Compound	Space group	System	Method	Remark	Volume per atom [Å³ per atom]	measured
Eu3 F2 In2 O5	I4/mmm, #139	-	r²SCAN	-	15.4	-
hcp Pd	P63/mmc	at 4.5 GPa	r²SCAN	-	14.7	Pd (Fm-3m) at ambient pressure: volume 14.71 Å³/atom (diffraction)
Mg1 Ni4 S6	R-3, #148	-	r²SCAN	-	14.7	-
Mg2SiGeO6	R3	-	DFT-LDA	-	9.1	-
C1 Ge1 Si2	I-42d, #122	+2% biaxial strain in the (001) plane	PET-MAD-S 1.6+D3(BJ) (machine-learned potential)	-	15.0	-
Hf1 O7 Ti1 Y2	Cm, #8	-	MACE-MPA-0 (machine-learned potential)	-	15.9	-
Ag8 S1	Immm, #71	-	MACE-MPA-0 (machine-learned potential)	-	20.0	-
4H-SiC	-	-	LAK	-	10.4	SiC (R3m): volume 10.34 Å³/atom (diffraction)
P2O3	Fd-3m	-	MACE-MPA-0+D3(BJ) (machine-learned potential)	-	20.0	P2O3 (P21/m): volume 16.60 Å³/atom (diffraction)
Cd3 Hg1 Te4	Pm, #6	-	GGA-PBE	-	36.1	-
S1 Se1 Zn2	P3m1, #156	+2.25% biaxial strain in the (0001) plane	Stillinger-Weber (force field)	-	22.0	-
Cd2 S1 Se1	P4/mmm, #123	-	r²SCAN	-	21.7	-
alpha-Sn	-	-	PBE+D3	-	36.2	volume 34.19 Å³/atom (diffraction)
Cu4 Ge2 Hf3	P-62m, #189	+3.6% uniaxial strain along [11-20]	PET-OMat-S (machine-learned potential)	-	15.9	-
Au1 Pd1 Sb1	P4/nmm, #129	-	r2SCAN+rVV10	-	20.7	-
Ba1 Cl2 F2 Hg1	R-3m, #166	-	BLYP	-	28.8	-
FeGa2Te4	P-42m	-	SevenNet-0 (machine-learned potential)	not the ground state	31.4	-
Ge1 Si3	P-6m2, #187	-	PET-OMAD-S (machine-learned potential)	-	20.6	-
Ge1 Ni3 Pd1 Si3	Pm, #6	at 12 GPa	GGA-PBE	-	12.5	-
O4 V1 W1	P2₁/c, #14	+0.8% biaxial strain in the (010) plane	PET-OMat-S (machine-learned potential)	-	11.6	-
La2ScAlO6	I4/m	-0.8% biaxial strain in the (001) plane	MACE-MPA-0 (machine-learned potential)	-	12.1	-
rock-salt SnP	Fm-3m	-	optB86b-vdW	-	21.6	-
Al1 In2 N8 Sc5	P2, #3	-2.25% biaxial strain in the (001) plane	GGA-PBEsol	-	10.8	-
Lu1 Nb1 Si2	Pmc2₁, #26	-	PET-OMAD-S (machine-learned potential)	-	16.8	-
Sr3SnZr2O9	Cmmm	at 12 GPa	r²SCAN	-	13.2	-
Ga5AlP4As2	Cm	-	PET-OMat-S+D3(BJ) (machine-learned potential)	-	21.0	-
Hf1 N2 Nb1	P-6m2, #187	+1% uniaxial strain along [11-20]	SevenNet-0 (machine-learned potential)	-	11.3	-
Ga1 In1 Te2	P-6m2, #187	-	PBE+D3(BJ)	-	32.5	-
Al2 Ga2 In1 Sb5	R3m, #160	+1% biaxial strain in the (0001) plane	GGA-PBE	-	31.8	-
hieratite (K₂SiF₆)	-	+2% biaxial strain in the (001) plane	GGA-PBE	-	16.2	unstrained K2SiF6 (Fm-3m): volume 14.99 Å³/atom (diffraction)
Ba1 Hf1 O6 Pb1 Zr1	Pmmm, #47	-	GGA-PBEsol	-	14.3	-
TaSi3Ge4	P-43m	-	GGA-PBE	-	23.3	-